Computed values

ScRbO2 in P4/nmm by vdW-DF-cx → V/N 17.4 Å³ per atom; vs expt.: ScRbO2 (P63/mmc): volume 14.63 Å³/atom (diffraction)
Fe2MnSi3 in Cmmm by PET-OMat-S (machine-learned potential) → V/N 13.3 Å³ per atom
Ni2NbW6Ta3 in Immm by PET-OMat-S (machine-learned potential) → V/N 16.1 Å³ per atom
GaSH in P-6m2 by HSE06 hybrid DFT → V/N 11.9 Å³ per atom
CuCNTe in R3m by DFT-LDA → V/N 21.8 Å³ per atom
NaICl2 in C2/c, +2% biaxial strain in the (001) plane by HSE06 hybrid DFT → V/N 32.9 Å³ per atom
HfPtNiAl in F-43m by TPSS → V/N 15.3 Å³ per atom
Al2Li2SSe3 in C2 by r2SCAN+rVV10+SOC → V/N 22.0 Å³ per atom
La2Se2S in R-3m by r2SCAN+D3(BJ) → V/N 31.7 Å³ per atom
Sn2Sb2STe4 in P-3m1 by rVV10 → V/N 32.1 Å³ per atom
PtTi5 in Cmmm by r2SCAN meta-GGA → V/N 16.4 Å³ per atom
Ga2ZnRh3 in P4/mmm by HSE06 hybrid DFT → V/N 13.4 Å³ per atom
Ga4NP2As in Cm, +2.4% biaxial strain in the (001) plane by SevenNet-0 (machine-learned potential) → V/N 19.8 Å³ per atom
TiGeO4 in I-4m2, -3% biaxial strain in the (001) plane by rigid-ion Morse (force field) → V/N 10.7 Å³ per atom
AlCuAg2 in Pmmm by DFT-LDA → V/N 14.4 Å³ per atom
PbCdSn2Se4 in P2/m by GGA-PBEsol → V/N 25.9 Å³ per atom